Calculated properties

At the DFT-PBEsol level, cubic HfO3Sn (pressure: 12 GPa) shows a lowest optical phonon at the zone centre (negative if imaginary) of -189.2 cm⁻¹, a mean electronic relative permittivity of 7.595, a long-wavelength refractive index (mean over directions) of 2.756 and a birefringence (extraordinary less ordinary index) of 0.000. At the DFT-PBEsol level, wurtzite indium monophosphide (biaxially strained by -1% in the (0001) plane) shows a lattice constant a of 4.101 Å, a lattice constant c of 6.838 Å, a density of 4.861 g/cm³, a mean distance to the nearest neighbour of 2.525 Å, a shortest distance from In to its first shell of neighbours of 2.525 Å and a longest distance from In to its first shell of neighbours of 2.542 Å. Experimentally, InP (P63mc) has a = 4.142, c = 6.801 Å (nanostructure, X-ray diffraction). Experimentally, unstrained InP (F-43m) has a density of 4.787 g/cm³ (300 K). According to DFT-PBEsol, tetragonal diindium pentatelluride [I4/m] has a lowest optical phonon at the zone centre (negative if imaginary) of 39.27 cm⁻¹. According to DFT-PBEsol, trigonal Pt3SSe5 [P3m1] has a density of states within about 0.2 eV of the Fermi level of 0.214 states/eV per atom. At the PET-OMAD-S (machine-learned potential) level, orthorhombic Ta2W [Fmmm] shows a volume of 16.9 Å³ per atom. At the DFT-PBEsol level, a sheet of In6SSe5 (isotropic in-plane strain of +1.2%) shows an energy relative to the unstrained cell of 2.132 meV/atom and a mean in-plane stress, positive in tension of 0.829 N/m. At the WC level, rhombohedral Ni4Rh [R-3m] shows a computed band gap of 0.00 eV. According to PET-OMat-S (machine-learned potential), tetragonal LaMnPb2 [I4/mmm] (remark: not the ground state) has a volume of 27.7 Å³ per atom. According to GFN1-xTB (tight binding), h-boron nitride (+0.8% axial strain in the [11-20] direction) has an energy relative to the unstrained cell of 1.396 meV/atom and a uniaxial stress, positive in tension of 6.086 GPa. At the DFT-PBEsol level, orthorhombic Ba5In4S7Te4 [Imm2] (biaxially strained by +1% in the (001) plane) shows a computed band gap of 1.09 eV. In experiments on unstrained Ba5In4S7Te4 (Imm2), the band gap is 2.13 eV (optical absorption edge). At the DFT-PBE level, trigonal ordered InP0.5Sb0.5 [P3m1] shows a bulk modulus of 45 GPa. At the PET-OMat-S (machine-learned potential) level, orthorhombic ordered In0.75Ga0.25Te0.875S0.125 [Amm2] (pressure: 1 GPa) shows a volume of 30.3 Å³ per atom.